First-principles data

| crystal | symmetry | case | functional | remark | result | measured |
|---|---|---|---|---|---|---|
| Zr2HfS4Se2 | No. 164 | - | rVV10 | - | harmonic mean of the directional hole effective masses 0.322 m_e; GH 23.92 GPa; E_VRH 59.34 GPa; elastic stiffness constant C11 124.8 GPa; elastic stiffness constant C12 26.87 GPa | - |
| Al4InP2As3 | No. 160 | - | r2SCAN+D3(BJ)-ATM | - | mean atomic volume 23 Å³ per atom | - |
| CoNiAg | I4mm | - | TPSS | - | magnetic moment 0.8 μB per atom | - |
| ordered Cd0.4Zn0.6Te | No. 119 | - | PBEsol | doubtful | static dielectric constant 12 | - |
| Ag2HgGeTe4 | I-42m | +1% biaxial strain in the (100) plane | r2SCAN | - | energy relative to the unstrained structure 0.778 meV atom⁻¹; average of the two in-plane principal stresses (tension taken as positive) 0.390 GPa | - |
| GaMoHfC | No. 164 | - | PBEsol | - | density of electronic states g(E) within roughly 0.2 eV on either side of the Fermi level 0.317 states/eV per atom; GH 116.7 GPa; E_VRH 287.2 GPa; elastic stiffness constant C11 324.3 GPa; elastic stiffness constant C12 101.6 GPa; elastic stiffness constant C13 114.3 GPa | - |
| B2 CuZn | - | - | r2SCAN+SOC | - | computed band-gap energy 0.0 eV | band gap 0 eV (metallic, no gap) |
| Al2Cu2NiIrAg2 | No. 115 | - | PBEsol | without LO-TO splitting | maximum zone-center phonon frequency (no LO-TO splitting) 279 1/cm | - |
| NiCo2Sn2 | P-6m2 | - | PET-OMat-S (machine-learned potential) | not the ground state | GH 50.00 GPa; E_VRH 132.1 GPa; elastic stiffness constant C11 183.5 GPa; elastic stiffness constant C12 100.2 GPa; elastic stiffness constant C13 75.87 GPa; elastic stiffness constant C33 235.8 GPa | - |
| InSb-I | - | +3.6% uniaxial strain along [110] | r2SCAN | - | energy relative to the unstrained structure 7.681 meV atom⁻¹; uniaxial stress (tension positive) 1.959 GPa | - |
| wolframite-type NiMoO4 | P2/c | +2.4% uniaxial strain along [100] | HSE06 | not the ground state | maximum local spin moment 1.752 μ_B; energy relative to the unstrained structure 3.158 meV atom⁻¹; uniaxial stress (tension positive) 4.031 GPa | unstrained NiMoO4 (C2/m): ordered moment 1.45 μB (for Ni, 1.5 K, neutron powder diffraction) |
| Co4Eu2AsP3 | No. 38 | - | HSEsol | - | magnetic moment 1.8 μB per atom | - |